At the PET-OMAD-S (machine-learned potential) level, PdIn (space group Pm-3m) (-1.5% biaxial strain in the (111) plane) shows a volume of 16.9 Å³ per atom. At the mBEEF level, monoclinic KAuCdSe2 (space group P2/c) shows a volume of 29.8 Å³ per atom. At the HSE06 level, orthorhombic Co2PdAl4 (space group Imm2) shows a volume of 13.2 Å³ per atom. At the rev-vdW-DF2 level, trigonal InGeTe3 (space group P-31m) ((0001) biaxial strain, ε = +0.5%) shows a volume of 32.1 Å³ per atom. At the PET-OMAD-S (machine-learned potential) level, K2NiF4-type Ba2ZrO4 shows a volume of 16.6 Å³ per atom. As measured, it has a volume of 17.16 Å³/atom (diffraction). According to r2SCAN-L, hcp nickel (-1.5% uniaxial strain parallel to [0001]) has a volume of 10.7 Å³ per atom. When unstrained Ni (Fm-3m) is measured, the volume is 10.94 Å³/atom (293 K, diffraction). According to MACE-MPA-0 (machine-learned potential), monoclinic Ru2Co2Ni5 (space group C2/m) has a volume of 11.7 Å³ per atom. According to HSE06, tetragonal MgTaAu6 (space group P4/mmm) ((100) biaxial strain, ε = -1.2%) has a volume of 17.6 Å³ per atom. According to r²SCAN, tetragonal LaPdAs (space group I41md) has a volume of 22.8 Å³ per atom. According to r²SCAN, monoclinic Ca2RuAsO6 (space group C2/m) has a volume of 11.0 Å³ per atom. At the r²SCAN level, VMnFeMg (space group P-43m) (remark: doubtful) shows a volume of 15.0 Å³ per atom. According to PBEsol+D3(BJ), orthorhombic P (phosphorus) (space group Fmmm) (P = 3 GPa) (remark: doubtful) has a volume of 13.7 Å³ per atom. Measurements on P (Cmce) at ambient pressure find a volume of 19.03 Å³/atom (293 K, diffraction).